- monoclinic ordered CdS₀.₂Se₀.₂Te₀.₆ (space group Cm, No. 8), (001) biaxial strain, ε = +4.5%: r²SCAN (remark: doubtful: two programs disagree under PBEsol) E_strained − E_unstrained 16.10 meV/atom
- cubic Fe₂ZrGe (space group Fm3̄m, No. 225): SevenNet-0 (machine-learned potential) isotropic shear modulus μ (Hill approximation) 27.54 GPa, Young's modulus (Voigt–Reuss–Hill average) 78.52 GPa, elastic stiffness constant C11 203.7 GPa, elastic stiffness constant C12 162.4 GPa, elastic stiffness constant C44 33.40 GPa, Hill-averaged Poisson ratio 0.426
- WMoAs2Br2 (space group P3m1): PBEsol+DMFT computed energy gap 0.52 eV
- trigonal Pt₂SnS₂Se₄ (space group P3m1, No. 156), uniaxial [0001] strain of +1.5%: r2SCAN+D3(BJ) (remark: doubtful: the gap is so narrow that the bands may be crossed or inverted) computed energy gap 0.04 eV
- μ-Fe₇Nb₆ (space group R3̄m, No. 166): r²SCAN density 8.361 g/cc, average nearest-neighbor distance 2.573 Å, a-axis length 4.916 Å, cell length c 27.00 Å, avg. 1NN shell distance (Fe site) 2.665 Å
- orthorhombic Sn₃Pb₃Cd₂S₈ (space group Pmm2, No. 25), uniaxial [100] strain of +0.5%: HSE06 computed energy gap 0.19 eV
- orthorhombic TiGeO₄ (space group Cmmm, No. 65): SevenNet-0 (machine-learned potential) formation energy -2.36 eV per atom
- orthorhombic ordered Hg₀.₄Cd₀.₆Se₀.₈Te₀.₂ (space group Imm2, No. 44), with the lattice vectors of Hg₂Zn₃Se₄Te: HSE06 computed energy gap 0.80 eV
- orthorhombic CrCaF₅ (space group Immm, No. 71): r²SCAN largest local magnetic moment (spin contribution) 2.833 μ_B
- orthorhombic Mn₂ScB₆ (space group Immm, No. 71): LAK near-Fermi-level density of states (DOS, window half-width ≈ 0.2 eV) 0.298 states/eV per atom, spin polarisation near the Fermi level -19.25 %, largest local magnetic moment (spin contribution) 2.027 μ_B
- SC16 GaAs: MACE-MPA-0 (machine-learned potential) atomic volume 22.1 A^3/atom [measured: GaAs (F-43m): volume 22.59 Å³/atom (diffraction)]
- cubic Cu₄IrNb (space group F4̄3m, No. 216): PBEsol (remark: without LO-TO splitting) highest Γ-point phonon frequency 399 cm-1
- monoclinic AlB₂N₃ (space group Cm, No. 8), at 3 GPa: r2SCAN+rVV10 longest Al bond length in the first coordination shell 1.955 Å, volumetric change -3.372 %
- monoclinic TiSb₃P (space group Pm, No. 6), uniaxial [010] strain of +3%: PBEsol+DMFT computed energy gap 0.00 eV
- tetragonal SrSb₄O₆Br₂ (space group I4/mmm, No. 139): PBEsol (remark: doubtful: it includes the strain energy of another functional's geometry) formation energy -1.38 eV per atom
- ZrTiSnSe6 (space group P3m1): rev-vdW-DF2 formation energy -0.93 eV per atom